Compound & Symmetry & Method & Volume per atom [Å³ per atom] & experiment \\
\hline
Zr$_{8}$C$_{6}$Sb$_{5}$ & P2/m, monoclinic & r2SCAN & 19 & - \\
RuTa$_{2}$O$_{6}$ & P4$_{2}$/mnm, tetragonal & r2SCAN+U & 12 & - \\
TiRh2Ga2 & P-3m1 & r2SCAN & 16 & - \\
Pt3In2 & Pnma & r2SCAN & 18 & - \\
ordered Mg$_{0.5}$Zn$_{0.5}$O & I4$_{1}$/amd, tetragonal & r2SCAN+rVV10 & 9 & - \\
K$_{2}$Zn$_{7}$Sn$_{2}$As$_{8}$ & P-4m2, tetragonal & r2SCAN+rVV10 & 23 & - \\
Ce$_{2}$AsO$_{2}$ & Pnma, orthorhombic & r2SCAN & 18 & - \\
OsSi$_{23}$O$_{48}$ & C2/m, monoclinic & r2SCAN0 & 8 & - \\
RuAl$_{7}$MgAg$_{7}$F$_{32}$ & P1 & r2SCAN & 12 & - \\
BaCa2Os4Si4 & I4mm & r2SCAN & 21 & - \\
ordered Hf$_{1.5}$Zr$_{1.5}$O$_{5}$Se & Pc, monoclinic & r2SCAN+rVV10 & 12 & - \\
MnFe$_{3}$SiTe$_{2}$Cl$_{2}$ & P3m1, trigonal & r2SCAN & 22 & - \\
Cu2Bi4Te & R-3m & r2SCAN+rVV10 & 30 & - \\
MgRu2ZnSi2 & P-4m2 & r2SCAN & 13 & - \\
Y$_{5}$Co$_{3}$ & Cmcm, orthorhombic & r2SCAN & 24 & - \\
Ni3P2 & Cmcm & r2SCAN & 12 & - \\
LiMg$_{2}$Zr$_{2}$TaN$_{6}$ & Fdd2, orthorhombic & r2SCAN & 11 & - \\
Ni6HgIn & P-6m2 & r2SCAN+rVV10 & 13 & - \\
CuOsO$_{4}$ & P2/c, monoclinic & r2SCAN & 10 & - \\
PbHf$_{3}$Si$_{4}$O$_{16}$ & P-4m2, tetragonal & r2SCAN+rVV10 & 11 & - \\
brownmillerite-type Ca$_{2}$FeGaO$_{5}$ & - & HSE06 & 12 & volume = 12.31 Å³/atom (diffraction) \\
Ni$_{7}$Pt$_{5}$ & P2, monoclinic & r2SCAN & 13 & - \\
NbMnSi & P-62m, hexagonal & SCAN & 14 & volume = 14.07 Å³/atom (diffraction) \\
Mg$_{2}$V$_{4}$O$_{9}$ & C2/c, monoclinic & r2SCAN & 10 & - \\
Li$_{2}$SrAl$_{2}$O$_{2}$N$_{2}$ & P4$_{2}$/m, tetragonal & r2SCAN+rVV10 & 11 & - \\
LiAgF4 & I4/mcm & r2SCAN & 12 & - \\
Sr$_{2}$TaO$_{3}$N & Immm, orthorhombic & r2SCAN & 15 & - \\
Ti$_{21}$N$_{23}$ & P4/mmm, tetragonal & r2SCAN & 10 & - \\
LiMgB3C3 & R-3c & r2SCAN & 9 & - \\
Pb3Ge2Se6 & R-3c & r2SCAN & 29 & - \\
Hf5As4 & P63/mcm & r2SCAN & 18 & - \\
AlPoI & Pmn2$_{1}$, orthorhombic & r2SCAN+rVV10 & 37 & - \\